Calculated properties

rock-salt CrN (Fm-3m) by SCAN => E_f -0.93 eV per atom; vs experimental value: formation enthalpy -123.1 kJ/mol (298 K)
hexagonal close-packed Zn by hybrid DFT (HSE06) => θ_Debye 340 K; vs experimental value: Debye temperature 327 K (hcp, approximate)
Be2C (Fm-3m) by LAK => lattice constant a 4.320 Å; vs experimental value: a = 4.34 Å (CaF2 type)
perovskite SmCrO₃ by revPBE (remark: 4f levels left out) => computed smallest direct gap 1.56 eV
Rh₂O₃ (R-3c, no. 167) by r2SCAN0 => computed bandgap energy 3.68 eV; vs experimental value: band gap 1.4 eV (I)
rock-salt SrSe (Fm-3m, no. 225) by vdW-DF-cx => E_f -2.13 eV per atom; vs experimental value: formation enthalpy -1.999 eV/atom (298 K)
orthorhombic SiS₂ (Ibam, no. 72) by DFT (r2SCAN) => cohesive energy (Ec) 4.28 eV per atom; vs experimental value: cohesive energy 4.21 eV per atom (heats of formation)
full-Heusler Cu₂MnIn by optB88-vdW => E_f 0.09 eV per atom
cubic NaClO₃ by DFT (r2SCAN) => high-frequency dielectric constant 2.32; vs experimental value: electronic permittivity 2.26 (square of refractive index, labelled sodium D line)
BaZnP₂O₇ (P-1, no. 2), geometry optimized at the r²SCAN+rVV10 level by DFT (r2SCAN) => high-frequency dielectric constant 2.88
Heusler Ru₂TiSn (Fm-3m, no. 225) by PBE0 => computed smallest direct gap 1.30 eV
alpha-SnO (P4/nmm, no. 129) by optB88-vdW => computed smallest direct gap 2.12 eV; vs experimental value: smallest direct gap 2.27 eV
TiNi austenite by B3LYP => lattice constant a 3.046 Å; vs experimental value: a = 3.02 Å (CsCl type)
inverse Heusler Fe₂CoSi (F-43m, no. 216) by DFT-PBEsol => cell volume per atom 10.6 Å^3/atom
sillenite-type Bi₁₂TiO₂₀, single point on the r2SCAN geometry by B3LYP => computed smallest direct gap 4.38 eV
antifluorite Li₂S by hybrid DFT (HSE06) => computed bandgap energy 4.33 eV
cubic SrTiO3 (Pm-3m) by r2SCAN+D4 => aggregate shear modulus 124 GPa, isotropic Young's modulus 307 GPa, ν (polycrystalline) 0.233, C11 359 GPa, C12 108 GPa, C13 108 GPa; vs experimental value: shear modulus 117 GPa (perovskite, isotropic aggregate value), Young's modulus 267 GPa, Poisson's ratio 0.236, C11 318.1 GPa (single crystal, 293 K, ultrasonic), C12 102 GPa (single crystal)
permingeatite (Cu₃SbSe₄) by r2SCAN+rVV10 => compression modulus 69 GPa
olivine-type Cd₂GeO₄ by rev-vdW-DF2 => cell volume per atom 13.9 Å^3/atom; vs experimental value: volume 13.54 Å³/atom (diffraction)
B2 NiAl (Pm-3m, no. 221) by hybrid DFT (HSE06) => lattice constant a 2.866 Å; vs experimental value: a = 2.887 Å (B2 (CsCl type), stoichiometric)
Lu₅Si₃ (P6₃/mcm, no. 193) by revPBE => cell volume per atom 22.9 Å^3/atom; vs experimental value: volume 22.35 Å³/atom (diffraction)
USi₂ (I4₁/amd, no. 141) by vdW-DF3-opt2 => lattice constant a 3.887 Å, lattice constant c 14.169 Å; vs experimental value: a = 3.922, c = 14.154 Å
hexagonal Laves phase ZrAl₂ by hybrid DFT (HSE06) => cell volume per atom 17.5 Å^3/atom
chalcopyrite CuGaS₂ (I-42d, no. 122) by revPBE => lattice constant a 5.417 Å, lattice constant c 10.720 Å; vs experimental value: a = 5.36, c = 10.49 Å (tetragonal)
sellaite (MgF₂) by r2SCAN+D3 (remark: of the electrons alone, at long wavelengths) => RI 1.40, birefringence 0.0125; vs experimental value: refractive index 1.38 (approximate), size of the birefringence 0.012 (single crystal, at 589.3 nm)
zinc-blende BeS (F-43m, no. 216) by hybrid DFT (HSE06) => E_f -1.20 eV per atom; vs experimental value: formation enthalpy -56 kcal/mol (zincblende, 298.15 K, solution calorimetry)
natrotantite (Na₂Ta₄O₁₁) by DFT-PBEsol => cell volume per atom 12.0 Å^3/atom; vs experimental value: volume 11.92 Å³/atom (293 K, diffraction)
α-BeH2 (Ibam) by vdW-DF-cx => E_f -0.07 eV per atom; vs experimental value: BeH2 (phase not stated): formation enthalpy -4.6 kcal/mol (298.15 K)
brannerite-type MgV₂O₆ by DFT-PBEsol => lattice constant a 9.277 Å, b lattice parameter 3.461 Å, lattice constant c 6.706 Å, interaxial angle β 112.92 deg; vs experimental value: a = 9.279, b = 3.502, c = 6.731 Å (powder, X-ray diffraction, on the paper's own axes)
BaGd₂ZnO₅ (Pnma, no. 62) by r2SCAN0 => local spin moment on Gd 6.91 μ_B
SmPO4 (P21/c), on the r2SCAN+D4 structure by DFT (r2SCAN) => high-frequency dielectric constant 3.32
rock-salt SrS by DFT-PBEsol => E_f -2.20 eV per atom; vs experimental value: formation enthalpy -472.4 kJ/mol, or -2.448 eV/atom (298 K)